DFT results

trigonal Cd(OH)2 (space group P31m) by r²SCAN+D4, harmonic => lowest Γ-point optical phonon frequency (r2SCAN, negative if imaginary) 63 1/cm, ω_max(Γ) (r2SCAN, no LO-TO splitting) 3762 1/cm, DFT (r2SCAN) frequency of the lowest-lying period-doubling lattice mode (imaginary taken as negative) 22 1/cm, phonon ω_min (r2SCAN, negative if imaginary, else 0) -55 1/cm, maximum phonon frequency (r2SCAN) 3763 1/cm; vs measured: Cd(OH)2 (P-3m1): highest zone-centre phonon = 3607 cm⁻¹ (powder, infrared absorption)
defect pyrochlore TlTaO3 by r²SCAN, harmonic => lowest Γ-point optical phonon frequency (r2SCAN, negative if imaginary) -33 1/cm, ω_max(Γ) (r2SCAN, no LO-TO splitting) 866 1/cm, DFT (r2SCAN) frequency of the lowest-lying period-doubling lattice mode (imaginary taken as negative) -31 1/cm, phonon ω_min (r2SCAN, negative if imaginary, else 0) -33 1/cm, maximum phonon frequency (r2SCAN) 867 1/cm
tetragonal Zr2Si (space group I4/mcm) by r²SCAN, harmonic => lowest Γ-point optical phonon frequency (r2SCAN, negative if imaginary) 151 1/cm, ω_max(Γ) (r2SCAN, no LO-TO splitting) 339 1/cm, DFT (r2SCAN) frequency of the lowest-lying period-doubling lattice mode (imaginary taken as negative) 107 1/cm, phonon ω_min (r2SCAN, negative if imaginary, else 0) 0 1/cm, maximum phonon frequency (r2SCAN) 340 1/cm, centre of gravity of the r²SCAN vibrational density of states 212 1/cm
LiNbN2 (space group P3m1) by r²SCAN, harmonic => lowest Γ-point optical phonon frequency (r2SCAN, negative if imaginary) -39 1/cm, ω_max(Γ) (r2SCAN, no LO-TO splitting) 680 1/cm, DFT (r2SCAN) frequency of the lowest-lying period-doubling lattice mode (imaginary taken as negative) -116 1/cm, phonon ω_min (r2SCAN, negative if imaginary, else 0) -116 1/cm, maximum phonon frequency (r2SCAN) 742 1/cm
BaB2O4 (space group P212121) by r²SCAN, harmonic => lowest Γ-point optical phonon frequency (r2SCAN, negative if imaginary) 38 1/cm, ω_max(Γ) (r2SCAN, no LO-TO splitting) 1533 1/cm, DFT (r2SCAN) frequency of the lowest-lying period-doubling lattice mode (imaginary taken as negative) 22 1/cm, phonon ω_min (r2SCAN, negative if imaginary, else 0) 0 1/cm, maximum phonon frequency (r2SCAN) 1537 1/cm, centre of gravity of the r²SCAN vibrational density of states 558 1/cm
K2NiF4-type Ba2PbO4 by r²SCAN, harmonic => lowest Γ-point optical phonon frequency (r2SCAN, negative if imaginary) 72 1/cm, ω_max(Γ) (r2SCAN, no LO-TO splitting) 557 1/cm, DFT (r2SCAN) frequency of the lowest-lying period-doubling lattice mode (imaginary taken as negative) -56 1/cm, phonon ω_min (r2SCAN, negative if imaginary, else 0) -56 1/cm, maximum phonon frequency (r2SCAN) 644 1/cm
tetragonal CsBaSF (space group P4/nmm) by r²SCAN, harmonic => lowest Γ-point optical phonon frequency (r2SCAN, negative if imaginary) 29 1/cm, ω_max(Γ) (r2SCAN, no LO-TO splitting) 225 1/cm, DFT (r2SCAN) frequency of the lowest-lying period-doubling lattice mode (imaginary taken as negative) 17 1/cm, phonon ω_min (r2SCAN, negative if imaginary, else 0) 0 1/cm, maximum phonon frequency (r2SCAN) 256 1/cm, centre of gravity of the r²SCAN vibrational density of states 112 1/cm
orthorhombic BiBr3 (space group Cmcm) by r²SCAN+D4, harmonic => lowest Γ-point optical phonon frequency (r2SCAN, negative if imaginary) -46 1/cm, ω_max(Γ) (r2SCAN, no LO-TO splitting) 165 1/cm, DFT (r2SCAN) frequency of the lowest-lying period-doubling lattice mode (imaginary taken as negative) -44 1/cm, phonon ω_min (r2SCAN, negative if imaginary, else 0) -46 1/cm, maximum phonon frequency (r2SCAN) 178 1/cm
tetragonal KLiFeSe2 (space group I-4m2), element: Fe by r²SCAN, harmonic => lowest Γ-point optical phonon frequency (r2SCAN, negative if imaginary) 79 1/cm, ω_max(Γ) (r2SCAN, no LO-TO splitting) 387 1/cm, DFT (r2SCAN) frequency of the lowest-lying period-doubling lattice mode (imaginary taken as negative) -24 1/cm, maximum phonon frequency (r2SCAN) 405 1/cm
hexagonal TlCu3S2 (space group P63/mmc), element: Tl by r²SCAN, harmonic => lowest Γ-point optical phonon frequency (r2SCAN, negative if imaginary) 21 1/cm, ω_max(Γ) (r2SCAN, no LO-TO splitting) 441 1/cm, DFT (r2SCAN) frequency of the lowest-lying period-doubling lattice mode (imaginary taken as negative) 12 1/cm, phonon ω_min (r2SCAN, negative if imaginary, else 0) 0 1/cm, maximum phonon frequency (r2SCAN) 441 1/cm, centre of gravity of the r²SCAN vibrational density of states 159 1/cm
KNa2BiF6 (space group Pmn21) by r²SCAN+rVV10, harmonic => lowest Γ-point optical phonon frequency (r2SCAN, negative if imaginary) -26 1/cm, ω_max(Γ) (r2SCAN, no LO-TO splitting) 427 1/cm, DFT (r2SCAN) frequency of the lowest-lying period-doubling lattice mode (imaginary taken as negative) -22 1/cm, phonon ω_min (r2SCAN, negative if imaginary, else 0) -26 1/cm, maximum phonon frequency (r2SCAN) 428 1/cm
orthorhombic CsCoO2 (space group Cmcm) by harmonic phonons (r²SCAN+rVV10, with PBE+U's Born charges) => lowest Γ-point optical phonon frequency (r2SCAN, negative if imaginary) 58 1/cm, ω_max(Γ) (r2SCAN, no LO-TO splitting) 695 1/cm, DFT (r2SCAN) frequency of the lowest-lying period-doubling lattice mode (imaginary taken as negative) 30 1/cm, phonon ω_min (r2SCAN, negative if imaginary, else 0) 0 1/cm, maximum phonon frequency (r2SCAN) 745 1/cm, centre of gravity of the r²SCAN vibrational density of states 299 1/cm
BaCa2As2 (space group P-3m1) by r²SCAN+rVV10, harmonic => lowest Γ-point optical phonon frequency (r2SCAN, negative if imaginary) 80 1/cm, ω_max(Γ) (r2SCAN, no LO-TO splitting) 211 1/cm, DFT (r2SCAN) frequency of the lowest-lying period-doubling lattice mode (imaginary taken as negative) 50 1/cm, phonon ω_min (r2SCAN, negative if imaginary, else 0) 0 1/cm, maximum phonon frequency (r2SCAN) 242 1/cm, centre of gravity of the r²SCAN vibrational density of states 136 1/cm
LiBO2 (space group Cmc21) by r²SCAN, harmonic => lowest Γ-point optical phonon frequency (r2SCAN, negative if imaginary) 70 1/cm, ω_max(Γ) (r2SCAN, no LO-TO splitting) 1495 1/cm, DFT (r2SCAN) frequency of the lowest-lying period-doubling lattice mode (imaginary taken as negative) -21 1/cm, maximum phonon frequency (r2SCAN) 1602 1/cm
Be2NbN3 (space group C2/c) by r²SCAN, harmonic => lowest Γ-point optical phonon frequency (r2SCAN, negative if imaginary) -192 1/cm, ω_max(Γ) (r2SCAN, no LO-TO splitting) 835 1/cm, DFT (r2SCAN) frequency of the lowest-lying period-doubling lattice mode (imaginary taken as negative) -188 1/cm, phonon ω_min (r2SCAN, negative if imaginary, else 0) -192 1/cm, maximum phonon frequency (r2SCAN) 1004 1/cm
rhombohedral NaMgI3 (space group R-3) by r²SCAN, harmonic => lowest Γ-point optical phonon frequency (r2SCAN, negative if imaginary) 45 1/cm, ω_max(Γ) (r2SCAN, no LO-TO splitting) 231 1/cm, DFT (r2SCAN) frequency of the lowest-lying period-doubling lattice mode (imaginary taken as negative) 27 1/cm, phonon ω_min (r2SCAN, negative if imaginary, else 0) 0 1/cm, maximum phonon frequency (r2SCAN) 254 1/cm, centre of gravity of the r²SCAN vibrational density of states 102 1/cm
rhombohedral TlAtF6 (space group R-3) by r²SCAN, harmonic => lowest Γ-point optical phonon frequency (r2SCAN, negative if imaginary) 37 1/cm, ω_max(Γ) (r2SCAN, no LO-TO splitting) 563 1/cm, DFT (r2SCAN) frequency of the lowest-lying period-doubling lattice mode (imaginary taken as negative) -20 1/cm, phonon ω_min (r2SCAN, negative if imaginary, else 0) -20 1/cm, maximum phonon frequency (r2SCAN) 565 1/cm
cubic Rh2CuSi (space group Fm-3m) by r²SCAN, harmonic => lowest Γ-point optical phonon frequency (r2SCAN, negative if imaginary) 200 1/cm, ω_max(Γ) (r2SCAN, no LO-TO splitting) 263 1/cm, DFT (r2SCAN) frequency of the lowest-lying period-doubling lattice mode (imaginary taken as negative) 100 1/cm, phonon ω_min (r2SCAN, negative if imaginary, else 0) 0 1/cm, maximum phonon frequency (r2SCAN) 326 1/cm, centre of gravity of the r²SCAN vibrational density of states 201 1/cm
CsTl3F4 (space group P63mc) by r²SCAN, harmonic => lowest Γ-point optical phonon frequency (r2SCAN, negative if imaginary) 10 1/cm, ω_max(Γ) (r2SCAN, no LO-TO splitting) 287 1/cm, DFT (r2SCAN) frequency of the lowest-lying period-doubling lattice mode (imaginary taken as negative) 1 1/cm, maximum phonon frequency (r2SCAN) 334 1/cm
tetragonal Cd3ZnSe4 (space group I-42m) by r²SCAN+rVV10, harmonic => lowest Γ-point optical phonon frequency (r2SCAN, negative if imaginary) 44 1/cm, ω_max(Γ) (r2SCAN, no LO-TO splitting) 209 1/cm, DFT (r2SCAN) frequency of the lowest-lying period-doubling lattice mode (imaginary taken as negative) 33 1/cm, phonon ω_min (r2SCAN, negative if imaginary, else 0) 0 1/cm, maximum phonon frequency (r2SCAN) 221 1/cm, centre of gravity of the r²SCAN vibrational density of states 131 1/cm
hexagonal Mg(OH)Cl (space group P63mc) by r²SCAN+rVV10, harmonic => lowest Γ-point optical phonon frequency (r2SCAN, negative if imaginary) 51 1/cm, ω_max(Γ) (r2SCAN, no LO-TO splitting) 3720 1/cm, DFT (r2SCAN) frequency of the lowest-lying period-doubling lattice mode (imaginary taken as negative) 36 1/cm, phonon ω_min (r2SCAN, negative if imaginary, else 0) 0 1/cm, maximum phonon frequency (r2SCAN) 3720 1/cm, centre of gravity of the r²SCAN vibrational density of states 638 1/cm
rhombohedral Al(OH)3 (space group R3c) by r²SCAN+rVV10, harmonic => lowest Γ-point optical phonon frequency (r2SCAN, negative if imaginary) 115 1/cm, ω_max(Γ) (r2SCAN, no LO-TO splitting) 3595 1/cm, DFT (r2SCAN) frequency of the lowest-lying period-doubling lattice mode (imaginary taken as negative) 140 1/cm, phonon ω_min (r2SCAN, negative if imaginary, else 0) 0 1/cm, maximum phonon frequency (r2SCAN) 3613 1/cm, edge wavenumber ratio ν_high/ν_low for the first gap in the r2SCAN lattice vibration spectrum (1 in the absence of a gap) 1.16; vs measured: Al(OH)3 (gibbsite, P21/c): highest zone-centre phonon = 3620 cm⁻¹ (powder, infrared spectroscopy)
tetragonal K2NaSb (space group P42/mmc) by r²SCAN+rVV10, harmonic => lowest Γ-point optical phonon frequency (r2SCAN, negative if imaginary) 36 1/cm, ω_max(Γ) (r2SCAN, no LO-TO splitting) 159 1/cm, DFT (r2SCAN) frequency of the lowest-lying period-doubling lattice mode (imaginary taken as negative) 11 1/cm, phonon ω_min (r2SCAN, negative if imaginary, else 0) 0 1/cm, maximum phonon frequency (r2SCAN) 167 1/cm, centre of gravity of the r²SCAN vibrational density of states 97 1/cm
trigonal Ba3PbHf2O9 (space group P-3m1) by r²SCAN, harmonic => lowest Γ-point optical phonon frequency (r2SCAN, negative if imaginary) 86 1/cm, ω_max(Γ) (r2SCAN, no LO-TO splitting) 786 1/cm, DFT (r2SCAN) frequency of the lowest-lying period-doubling lattice mode (imaginary taken as negative) -48 1/cm, phonon ω_min (r2SCAN, negative if imaginary, else 0) -48 1/cm, maximum phonon frequency (r2SCAN) 787 1/cm